1. gallium aluminum selenide GaAlSe3 (Cm): MACE-MPA-0 (machine-learned potential) ΔEf -0.6 eV/atom
2. Ta3Co8Al (C2/m), at 3 GPa: PBE a 8.773 Å, lattice parameter b 5.320 Å, c lattice constant 6.763 Å, mass density 11.85 g cm⁻³, mean distance to the closest neighbouring atom 2.471 Å, min. Ta–1NN distance 2.507 Å
3. Zr2CoCu intermetallic (Pm), uniaxial strain ε = -0.75% along [001]: PBEsol a 3.289 Å, lattice parameter b 4.055 Å, c lattice constant 5.155 Å, mass density 7.715 g cm⁻³, mean distance to the closest neighbouring atom 2.623 Å, min. Co–1NN distance 2.575 Å
4. Cs2Mn2Pb2O7 (P-3m1): r2SCAN largest single-site spin moment (m_max) 2.860 μB
5. ordered Ga0.25Al0.75N (Pm), Pm chemical order, 38% hetero-pairs: PBE (remark: doubtful: it includes the strain energy of another functional's geometry) ΔE relative to the Pm ordered structure (33% unlike pairs) -0.675 meV/atom
6. In5BN6 (R3): PBE (remark: doubtful: it includes the strain energy of another functional's geometry) ΔEf 0.1 eV/atom
7. Na2V3S6Te (P-62m): rSCAN (remark: doubtful: the average over energy may be far from the value at the Fermi level itself, and can even change the other way) density of electronic states g(E) within roughly 0.4 eV on either side of the Fermi level 0.419 states/eV per atom
8. ordered Hg0.2Zn0.8S (I-4m2): LDA second-order elastic constant C13 69.88 GPa, second-order elastic constant C33 110.8 GPa, second-order elastic constant C44 42.92 GPa, isotropic Poisson ratio (VRH) 0.331, longitudinal wave velocity of the polycrystalline aggregate 4.872 km/s, polycrystalline transverse sound velocity 2.450 km/s
9. Ta2PbSiGe4 (P-42m): PBE density of electronic states g(E) within roughly 0.2 eV on either side of the Fermi level 0.683 states/eV per atom
10. zinc-blende InP: MACE-MPA-0 (machine-learned potential) polycrystalline shear modulus in the Voigt-Reuss-Hill approximation 28.54 GPa, Hill Young's modulus EH 75.22 GPa, second-order elastic constant C11 92.91 GPa, second-order elastic constant C12 56.73 GPa, second-order elastic constant C44 38.75 GPa, isotropic Poisson ratio (VRH) 0.318; vs measured: shear modulus = 34.3 GPa (isotropic average of measured elastic constants), Young's modulus = 86 GPa, C11 = 102.2 GPa (zinc-blende, single crystal, 298 K, average of three measurements, ultrasound velocity), C12 = 56.1 GPa (298 K), C44 = 45.6 GPa, Poisson's ratio = 0.369 (zincblende, 300 K, stress and strain within {111} plane; derived from measured elastic constants, ultrasonic wave velocity)
11. ordered PbS0.5Se0.5 (R-3m): SevenNet-0 (machine-learned potential) polycrystalline shear modulus in the Voigt-Reuss-Hill approximation 20.81 GPa, Hill Young's modulus EH 54.14 GPa, second-order elastic constant C11 72.29 GPa, second-order elastic constant C12 27.21 GPa, second-order elastic constant C13 37.09 GPa, second-order elastic constant C33 60.71 GPa
12. CuLi2Sb (Fm-3m), on the lattice of NaLi2Sb: HSEsol theoretical energy band gap 0.0 eV